First-principles data

formula; space group; system; observed; theory; remark; result
Na3VO2F4; P1; -; -; HSE06; -; calculated direct band gap 4.96 eV
sodium metaborate; P6₃/m, hexagonal; element: Na; -; r²SCAN, harmonic; -; "lowest optical phonon frequency ω_opt(Γ) in r2SCAN (< 0 if imaginary) 79 cm-1; highest Γ-point phonon frequency without LO-TO splitting (r2SCAN) 1546 cm-1; lowest wavenumber of the cell-doubling phonons calculated with r2SCAN (negative if imaginary) 20 cm-1; most negative vibrational frequency with the r2SCAN meta-GGA (0 if all frequencies are real) 0 cm-1; phonon cutoff frequency from r2SCAN 1556 cm-1; mean vibrational frequency from the r²SCAN functional 530 cm-1"
Si₁₇N₂₁; C2/m, monoclinic; -; -; r²SCAN; -; me* 1.78 mₑ
BaAuH; R-3m; -; -; r²SCAN; -; formation energy from the elements -0.65 eV per atom
LuScW2N6; Cm; -; -; r²SCAN+rVV10; -; "ρ 9.86 g cm⁻³; formation energy ΔEcp relative to the most competing phases 21 meV atom⁻¹; E_coh 6.64 eV per atom"
PbBiTe₃; R3m, rhombohedral; -; -; optB86b-vdW; -; formation energy from the elements -0.18 eV per atom
K2BiCuCl6; R3; -; -; r²SCAN+rVV10; -; formation energy from the elements -1.53 eV per atom
A-type yttrium sesquioxide; -; temperature: 600; -; r²SCAN; -; "largest eigenvalue of κ_lat (r2SCAN, phonon BTE, T = 600 K) 3.04 W m⁻¹ K⁻¹; lattice thermal conductivity along the least conductive direction at 600 K (BTE, r2SCAN) 3.03 W m⁻¹ K⁻¹; ratio of κL in the most conductive direction to that in the least conductive at 600 K (Boltzmann transport, r²SCAN) 1.00; average LTC at 600 K excluding isotope scattering, from r2SCAN Boltzmann transport calculations 3.04 W m⁻¹ K⁻¹; average phonon linewidth-to-frequency ratio at 600 K from the Boltzmann transport equation with r2SCAN 7.6 %; off-diagonal share of the lattice thermal conductivity at 600 K from r2SCAN Boltzmann transport 17 %"
ScPd₂Be₂Al; Cmmm, orthorhombic; -; -; r²SCAN with the coupling to phonons; -; linear specific heat coefficient at the r2SCAN level 14.33 mJ/(mol K²)
Cu3TiSe4; P-43m; -; -; PBEsol; -; "ωln 12.6 meV; clean-limit London penetration depth 103 nm; intrinsic coherence length ξ0 227 nm; electron–phonon coupling constant times mean square phonon energy 189 meV²"
CaSc2NiC4; Immm; -; -; r²SCAN; -; "highest magnetic moment on any atom 0.56 Bohr magnetons; magnetization 0.11 T; absolute value of the spin polarization at EF 13 %; ferromagnetic stabilization energy relative to the lowest competing magnetic order 10 meV per magnetic atom"
CaCuGa3; I4mm; -; -; r²SCAN; -; total magnetic moment per atom 0.00 μB per atom
VMo2P; I-42m; pair: Mo V; -; PET-OMATPES, in a cluster expansion on structures that the potential relaxed and DFT didn't; -; E_ord (MLIP-CE) -25 meV atom⁻¹
GaGe₃Si₆; I-4m2, tetragonal; -; -; r²SCAN; -; formation energy from the elements 0.04 eV per atom
Li₅VOF₅; P4/mmm, tetragonal; -; -; HSE06; -; "highest magnetic moment on any atom 2.16 Bohr magnetons; magnetization 0.00 T; ferromagnetic stabilization energy relative to the lowest competing magnetic order -223 meV per magnetic atom"
LaPdIn; P-62m; -; -; r²SCAN; -; "Fermi-surface variation of the superconducting energy gap Δ calculated with r2SCAN 26 %; intrinsic coherence length ξ0 22 nm; defect-free London length λL with the r2SCAN functional 87 nm; λep⟨(ħω)²⟩ with the r²SCAN functional 129 meV²; Allen-Dynes logarithmic average frequency ωln calculated with the r2SCAN functional 9.4 meV"
NbOCl3; P-421m; -; -; r²SCAN, of the electrons alone; -; "birefringence Δn 0.086; refractive index n 1.923"
KZnAs; P63/mmc; -; -; r²SCAN; -; "m*_DOS,h 1.128 mₑ; splitting between the top two valence bands at the VBM 0.00 eV"
plumbous iodide; R3m, rhombohedral; -; PbI2 (P-3m1): static permittivity = 20.8 (at 0.5 to 1 MHz); r²SCAN+rVV10; -; total (electronic + ionic) dielectric constant 11.2
Ga2OF2; C2/c; -; -; r²SCAN+rVV10; -; volume 15.3 A^3/atom
cadmium tetrathiocyanatomercurate(II); I-4, tetragonal; -; highest zone-centre phonon = 2120 cm⁻¹ (FTIR absorption); r²SCAN; without LO-TO splitting; top zone-centre optical mode 2202 cm-1
NaNbN2; P63/mmc; -; -; r²SCAN+rVV10, averaged at 300 K; -; average effective mass of holes 0.67 mₑ
ScZrN2; P4/mmm; -; -; PBEsol; -; total magnetic moment per atom 0.00 μB per atom
calcium zirconium hexafluoride; P2₁/m, monoclinic; -; CaZrF6 (Fm-3m): highest zone-centre phonon = 637 cm⁻¹ (powder, 295 K, micro-Raman); r²SCAN; without LO-TO splitting; top zone-centre optical mode 571 cm-1